With hybrid DFT (HSE06), we obtain for Ti2Pd2InGa (No. 187) a calculated band gap of 0.00 eV.
Calculations on LiBa2CuP2 (No. 187) with DFT (LDA) yield a calculated band gap of 0.20 eV.
Calculations on MgSnBi2 (No. 122) with hybrid DFT (HSE06) yield a calculated band gap of 0.00 eV.
Calculations on TlSnGaF6 (P3) with hybrid DFT (HSE06) yield a calculated band gap of 5.42 eV.
Calculations on ZnCu3O4 (Pmm2) with hybrid DFT (HSE06) (remark: doubtful) yield a calculated band gap of 1.35 eV.
Experiment gives WO3 (P21/c) a band gap of 2.7 eV. Calculations on WO3 (Pm-3m) with WC yield a calculated band gap of 0.61 eV.
With DFT (LDA), we obtain for PbHg3S4 (I-42m) a calculated band gap of 0.89 eV.
With SCAN, we obtain for Ga2Al2P3Sb (C2) (at 6 GPa) a calculated band gap of 1.23 eV.
Calculations on cubic perovskite lanthanum ferrite with hybrid DFT (HSE06) (remark: doubtful) yield a calculated band gap of 1.39 eV.
With DFT (LDA), we obtain for HfIrAl (No. 216) a calculated band gap of 0.00 eV.
As measured, unstrained GaSb (zincblende, F-43m) has a band gap of 0.7 eV (300 K). With HISS, we obtain for zinc-blende gallium antimonide (No. 216) (sheared by +1.2% between the [001] and [110] axes) a calculated band gap of 1.10 eV.
With r2SCAN+D3(BJ), we obtain for BaZnOSe (No. 186) a calculated band gap of 2.58 eV.
With DFT (PBEsol), we obtain for Cs2PbBr3I (No. 107) a calculated band gap of 1.97 eV.
With TPSS, we obtain for TaTiNb4Si4 (No. 83) a calculated band gap of 0.00 eV.
With rev-vdW-DF2, we obtain for Mg2ZnBi2 (P3m1) a calculated band gap of 0.00 eV.
Calculations on Sn5GeSi3C3 (No. 8) with hybrid DFT (HSE06) yield a calculated band gap of 0.00 eV.
With hybrid DFT (HSE06), we obtain for Sr4SnTe5 (I4/mmm) (+0.75% uniaxial strain along [001]) a calculated band gap of 1.21 eV.
With DFT (PBEsol), we obtain for KLi2F3 (No. 71) (+1.6% biaxial (010) strain at constant perpendicular cell length) a calculated band gap of 6.99 eV.
With HSE06+D3(BJ), we obtain for Zr3SSe5 (P3m1) a calculated band gap of 0.69 eV.
Calculations on CuAlSTe (Cc) (+3% biaxial strain in the (001) plane, other dimensions held) with DFT (LDA) yield a calculated band gap of 0.82 eV.
With PBEsol+DMFT, we obtain for VRu3 (No. 221) a calculated band gap of 0.00 eV.
Calculations on CdZn2S3 (No. 157) with OFR2 yield a calculated band gap of 1.73 eV.
With HSE12s, we obtain for ScTi3 (No. 63) a calculated band gap of 0.00 eV.
With DFT (r2SCAN), we obtain for TaIrGa5 (No. 123) a calculated band gap of 0.00 eV.
With rVV10, we obtain for SnMn2S6 (P-3m1) a calculated band gap of 0.00 eV.
Measurements on Y2O3 (Ia-3) find a band gap of 5.5 eV. With hybrid DFT (HSE06), we obtain for cubic yttrium oxide a calculated band gap of 5.69 eV.
In the lab, unstrained P (black phosphorus, Cmce) shows a band gap of 0.36 eV (powder, microwave conductivity). With mTASK, we obtain for phosphorus (P) (No. 38) ((001) in-plane biaxial strain of -1%) a calculated band gap of 1.71 eV.
Calculations on NaInP2Se3S3 (No. 1) with HSE06+D3 yield a calculated band gap of 2.49 eV.
Experiment gives SiC (4H, P63mc) a band gap of 3.3 eV (indirect). Calculations on silicon carbide (SiC) (No. 44) with DFT (PBEsol) yield a calculated band gap of 0.28 eV.
With DD-RSH-CAM, we obtain for CdZn2Te3 (No. 9) ((001) in-plane biaxial strain of +1.5%) a calculated band gap of 2.07 eV.
With MGGAC, we obtain for TaCo2Al (P4/mmm) a calculated band gap of 0.00 eV.
Calculations on Ra2Cu4AsP3 (No. 38) with hybrid DFT (HSE06) yield a calculated band gap of 0.00 eV.